C2H5LiO2 (Pbca): calculated and measured properties

Volume: calculated: r²SCAN+rVV10 7.8 Å³/atom | expt.: 8.10 Å³/atom (295 K, diffraction)